With HSE06@PBE, we obtain for monoclinic Ga₆AlAs₆Sb (Cm) (biaxially strained by -0.8% in the (001) plane) a computed electronic band gap of 1.04 eV.
Experimentally, unstrained ZnS (F-43m) has a band gap of 3.7 eV (295 K, optical transmission). With PBEsol, we obtain for cubic ZnS (biaxially strained by +1% in the (111) plane, cell otherwise fixed) a computed electronic band gap of 1.95 eV.
Calculations on tetragonal Ca₂AgInO₄ (P4/mmm) with HSE06@PBE yield a computed electronic band gap of 2.60 eV.
Calculations on monoclinic CsRbFe₄As₄ (C2/m) (ferromagnetic configuration) with PBE yield a computed electronic band gap of 0.00 eV.
Calculations on PbZrO3 (P4mm) with HSE06@PBE yield a computed electronic band gap of 3.16 eV.
When unstrained SiO2 (amorphous, fused silica) is measured, the band gap is 9.0 eV (298 K). Calculations on SiO2 (P6222) (+1% uniaxial strain along [1-100]) with HSE06@PBE yield a computed electronic band gap of 7.51 eV.
Calculations on orthorhombic LiAlTaP₃ (Ama2) ([001], [010] shear strain component = +1.5%) with LDA yield a computed electronic band gap of 0.00 eV.
Calculations on tetragonal Sr₂BiAsO₆ (I4/m) (biaxially strained by -4.5% in the (001) plane) with HSE06@PBE yield a computed electronic band gap of 2.89 eV.
As measured, CaF2 (Fm-3m) has a band gap of 11.8 eV. With GW (G0W0@PBE), we obtain for fluorite CaF₂ a computed electronic band gap of 10.72 eV.
Calculations on orthorhombic MnFePdNi₅ (Immm) (biaxially strained by -1.2% in the (010) plane) with PBEsol yield a computed electronic band gap of 0.00 eV.
Calculations on hexagonal PbCdS₂ (P6̄m2) with vdW-DF-C09 yield a computed electronic band gap of 0.00 eV.
Measurements on Mg0.5Zn0.5O (alloy) find a band gap of 4.5 eV (film). Calculations on rhombohedral ordered Mg₀.₅Zn₀.₅O (R3̄m) (+2.4% [0001] uniaxial strain, lateral dimensions fixed) with GW (G0W0@PBE) yield a computed electronic band gap of 3.92 eV.
With PBE+D4, we obtain for In3Al3P3Sb2As (P1) a computed electronic band gap of 0.00 eV.
Calculations on monoclinic Ga₃Al₄PAs₆ (Cm) with PBE yield a computed electronic band gap of 1.17 eV.
Calculations on monoclinic WMoSe₂Te₂ (Cm) with HSE06@PBE yield a computed electronic band gap of 1.16 eV.
Measurements on GeO2 (rutile, P42/mnm) find a band gap of 4.6 eV (single crystal, spectroscopic ellipsometry). Calculations on α-PbO2-type GeO₂ (Pbcn) with HSE06+D3(BJ) yield a computed electronic band gap of 3.77 eV.